Computed values

HISS predicts that TiMoSSe3 [P3m1] (remark: doubtful) has a theoretical band gap of 0.29 eV.
HSE gives Sc3Y2N5 [I4/mmm] a theoretical band gap of 0.95 eV.
HSE predicts that CsMgSb [P4/nmm] has a theoretical band gap of 1.33 eV.
HSE predicts that rhombohedral Cu2LiSr [No. 166] has a theoretical band gap of 0.00 eV.
r²SCAN gives monoclinic ZnGeO3 [No. 12] a theoretical band gap of 2.24 eV.
Experiment gives unstrained V2O5 (Pmmn) a band gap of 2.2 eV (indirect). evGW0@r²SCAN predicts that alpha-V2O5 [No. 59] (uniaxially strained by +4.5% along [010]) has a theoretical band gap of 3.92 eV.
HSE predicts that orthorhombic CsNO3 [No. 59] (+1% isotropic strain within the (100) plane) has a theoretical band gap of 5.21 eV.
DD-r²SCANH gives triclinic Rb2SiSe3 [No. 2] a theoretical band gap of 4.05 eV.
r²SCAN gives K2PtS2 [Immm] (+3% biaxial strain in the (010) plane, other dimensions held) a theoretical band gap of 1.42 eV.
HSE gives InNbO4 [F-43m] a theoretical band gap of 6.02 eV.
GFN1-xTB (tight binding) gives CSi7 [R3m] (remark: doubtful: so small a gap may close between the k-points) a theoretical band gap of 0.04 eV.
Measurements on unstrained GaMo2C (P63/mmc) find a band gap of 0 eV (a metal, no gap). r²SCAN+rVV10 gives GaMo2C MAX phase [No. 194] (+2% biaxial strain parallel to (0001), zero out-of-plane strain) a theoretical band gap of 0.00 eV.